Computed values

Crystal; Space group; System; Functional; Result; lab value
AgBaYS3; Cmcm; -; DFT-PBE; heat of formation -1.66 eV per atom; -
Sr2ScP2Cl; P-3m1; spin-restricted; DFT-r2SCAN; heat of formation -1.78 eV per atom; -
MgNiMn3O8; Cm; -; DFT-PBE; net spin moment 0.54 μB/atom; -
double perovskite cesium sodium iron chloride; -; -; DFT-r2SCAN; heat of formation -1.85 eV per atom; -
Rb2LuYO4; P2/m; -; DFT-HSE06; calculated VBM–CBM gap 4.99 eV; -
ThAsNSe2; P2_1/m; -; DFT-r2SCAN; calculated VBM–CBM gap 0.32 eV; -
FeOF; P1; -; r²SCAN+U; cell volume per atom 11.1 Å3/atom; -
CsWF6; R-3; -; HSE06+D3; net spin moment 0.00 μB/atom; -
GdTiSbO6; P312; -; r²SCAN+U; "ρ_calc 6.10 g/cm³; decomposition energy ΔE_d (compound minus competing phases) 14 meV per atom"; -
CsVOF3; P42_12; -; r²SCAN+rVV10; cell volume per atom 15.8 Å3/atom; CsVOF3 (Pbam): volume 17.16 Å³/atom (150 K, diffraction)
LuB2C; P4/mbm; -; DFT-r2SCAN; net spin moment 0.00 μB/atom; -
MgWNi6; P4/mmm; -; DFT-r2SCAN; heat of formation -0.10 eV per atom; -